Calculated properties

Calculations on cotunnite-type CaH<sub>2</sub> (Pnma) with r²SCAN+D3 yield a ΔE<sub>f</sub> of -0.71 eV atom⁻¹. When CaH2 (Pnma) is measured, the formation enthalpy is -188 kJ/mol (298 K, calorimetry).

Calculations on HoMnO<sub>3</sub> (P6<sub>3</sub>cm) with vdW-DF2 yield a volume per atom of 13.1 Å³/atom. In experiments on HoMnO3 (P63cm), the volume is 12.43 Å³/atom (diffraction).

Calculations on HgTe (F-43m) with PBE+D3 yield a unit-cell parameter a of 6.545 angstrom. In experiments on it, a = 6.43 Å (300 K).

Calculations on ErSi (Cmcm) with optB86b-vdW yield a ΔE<sub>f</sub> of -0.85 eV atom⁻¹.

With PBEsol, we obtain for B2 TiOs a ΔE<sub>f</sub> of -0.70 eV atom⁻¹.

Calculations on δ-HfN with MACE-MPA-0 (a learned potential that was trained on PBE), at its own relaxed structure and not DFT's yield a ΔE<sub>f</sub> of -1.76 eV atom⁻¹. Experimentally, it has a formation enthalpy of -88.2 kcal/mol, or -1.91 eV/atom (B1, 298 K).

Calculations on cadmoindite (CdIn<sub>2</sub>S<sub>4</sub>) with HSE06 yield a calculated smallest valence-to-conduction band separation at the same k-point of 2.37 eV. As measured, it has a smallest direct gap of 2.62 eV (300 K, absorption).

With HSEsol, we obtain for CuCd(SeO<sub>3</sub>)<sub>2</sub> (P2<sub>1</sub>/c) (remark: in its own antiferromagnetic order) a net spin moment of 0.00 Bohr magnetons per atom.

Calculations on half-Heusler ZrNiSn with MS2 yield a volume per atom of 18.8 Å³/atom. In the lab, it shows a volume of 19.04 Å³/atom (diffraction).

With r²SCAN+rVV10, we obtain for 6H-perovskite Ba<sub>3</sub>MgSb<sub>2</sub>O<sub>9</sub> a volume per atom of 14.2 Å³/atom. Measurements on Ba3MgSb2O9 (P63/mmc) find a volume of 14.21 Å³/atom (diffraction).

Calculations on ScAg<sub>2</sub> (I4/mmm) with PBEsol yield a unit-cell parameter a of 3.501 angstrom and a lattice constant c of 8.811 angstrom. Experiment gives it a = 3.519, c = 8.992 Å (MoSi2 type).

Calculations on chalcopyrite AgAlS<sub>2</sub> with PBE0 yield a volume per atom of 21.4 Å³/atom. Experiment gives AgAlS2 (I-42d) a volume of 20.80 Å³/atom (diffraction).

Calculations on scheelite-type NaIO<sub>4</sub> (I4<sub>1</sub>/a) with PBE (remark: of the electrons alone, at long wavelengths) yield a n of 1.75 and a refractive index anisotropy (Δn) of 0.0555. Experiment gives NaIO4 (I41/a) a refractive index of 1.705 (powder, at 589 nm, in the basal plane, grain immersion in white light).

Calculations on rocksalt SrS with rVV10 yield a ΔE<sub>f</sub> of -2.29 eV atom⁻¹. In the lab, SrS (Fm-3m) shows a formation enthalpy of -472.4 kJ/mol (298 K).

Calculations on URu₂Si₂ (No. 139) with HSEsol yield a ΔE<sub>f</sub> of -1.02 eV atom⁻¹.

Calculations on ZnCr<sub>2</sub>O<sub>4</sub> (Fd-3m) with vdW-DF2 yield a bulk modulus of 161 GPa. As measured, it has a bulk modulus of 183.1 GPa (spinel).

Calculations on B2 LaAg with AM05 yield an orientation-averaged shear modulus G of 14.9 GPa, an E<sub>iso</sub> of 41.1 GPa, a Poisson coefficient ν in the isotropic approximation of 0.376, a C<sub>11</sub> of 65.3 GPa, a C<sub>12</sub> of 50.3 GPa and a C<sub>13</sub> of 50.3 GPa. Measurements on it find a C11 of 60.3 GPa (270 K, elastic constant measurement) and a C12 of 43.2 GPa (270 K, elastic constant measurement).

With r²SCAN+D4, we obtain for pyrite FeS<sub>2</sub> a unit-cell parameter a of 5.383 angstrom. Experimentally, FeS2 (Pa-3) has a = 5.418 Å (pyrite).

Calculations on AuIn<sub>2</sub> (Fm-3m) with PBE0 yield a bulk modulus of 60 GPa.

Calculations on cubic BaZrO3 (Pm-3m) with HSE06+D3 yield a C<sub>33</sub> of 346 GPa, a C<sub>44</sub> of 95.1 GPa and a C<sub>66</sub> of 95.1 GPa.

With optB86b-vdW, we obtain for monoclinic WO<sub>2</sub> (P2<sub>1</sub>/c) a net spin moment of 0.00 Bohr magnetons per atom.

With r²SCAN+U+rVV10, we obtain for CrCl3 (C2/m) a volume per atom of 22.3 Å³/atom. In experiments on CrCl3 (P3212), the volume is 22.60 Å³/atom (diffraction).

Calculations on CrB-type NbB (Cmcm) with PBE0 yield a volume per atom of 11.3 Å³/atom. As measured, it has a volume of 11.39 Å³/atom (diffraction).

Calculations on AgTaO3 (R3c) with vdW-DF2 yield a volume per atom of 13.2 Å³/atom. Experimentally, AgTaO3 (R3c) has a volume of 12.10 Å³/atom (diffraction).

With LAK, we obtain for Cu2MgSiS4 (Pmn21) a unit-cell parameter a of 7.590 angstrom, a cell length b of 6.521 angstrom and a lattice constant c of 6.244 angstrom. Measurements on it find a = 7.563, b = 6.448, c = 6.179 Å (single crystal, single-crystal X-ray diffraction, on the paper's own axes).

Calculations on CsDyCdSe<sub>3</sub> (Cmcm) with r²SCAN+D3 yield a ΔE<sub>f</sub> of -1.61 eV atom⁻¹.

Calculations on cubic BaTiO<sub>3</sub> (Pm-3m) with optB88-vdW yield a volume per atom of 12.9 Å³/atom. When it is measured, the volume is 13.14 Å³/atom (298 K, diffraction).

With revPBE+D3, we obtain for ErFeO<sub>3</sub> orthoferrite a volume per atom of 11.1 Å³/atom. Experimentally, it has a volume of 11.15 Å³/atom (diffraction).

With LAK, we obtain for Ti3O5(OH)2 (C2/m) a unit-cell parameter a of 15.988 angstrom, a cell length b of 3.740 angstrom, a lattice constant c of 9.521 angstrom and a unit cell parameter beta of 98.31 deg.

With revPBE, we obtain for haydeeite (Cu<sub>3</sub>Mg(OH)<sub>6</sub>Cl<sub>2</sub>) (remark: in its own antiferromagnetic order) a net spin moment of 0.00 Bohr magnetons per atom.

Calculations on KH<sub>3</sub>Se<sub>2</sub>O<sub>6</sub> (Pbcn) with r²SCAN+D3 yield a volume per atom of 12.8 Å³/atom.

Calculations on VOCl (Pmmn) (geometry from r2SCAN+U with rVV10 dispersion) with CAM-B3LYP yield a calculated smallest valence-to-conduction band separation at the same k-point of 6.64 eV. Measurements on it find a band gap of 2.0 eV (bulk).